DFT results

Compound, Symmetry, Functional, Result, observed
KVO3 (potassium vanadium oxide), No. 57, G0W0@HSE06, "lowest direct HSE06+G0W0 bandgap 5.89 eV; smallest vertical gap relative to the band gap Eg, both from HSE06-based G₀W₀ 0.00 eV", "band gap = 3.1 eV (powder, 295 K, diffuse reflectance)"
AgSiF6, No. 4, DFT-r2SCAN, D_calc 3.21 g cm⁻³; signed distance to the hull of all other phases (positive above) 38 meV atom⁻¹; cohesive energy Ec 4.17 eV/atom, -
Mg2Au4ZnPb, P63/mmc, DFT-r2SCAN, E_form -0.35 eV/atom, -
ErMgSn intermetallic, No. 139, DFT-PBE, D_calc 6.81 g cm⁻³; signed distance to the hull of all other phases (positive above) -59 meV atom⁻¹; DOS at the Fermi level 0.36 per eV per atom, -